Calculated properties

In3PAs2 in P3m1 by r2SCAN meta-GGA (remark: doubtful: the gap is so narrow that the bands may be crossed or inverted) → calculated band gap 0.11 eV [measured: In3PAs2 (alloy, F-43m): band gap 0.7 eV (0 K, transmission edge and photoluminescence)]
Ag6Cr2O8BrCl in P4mm, #99, ε_[100] = -2%, uniaxial by DFT (PBE) → calculated band gap 0.81 eV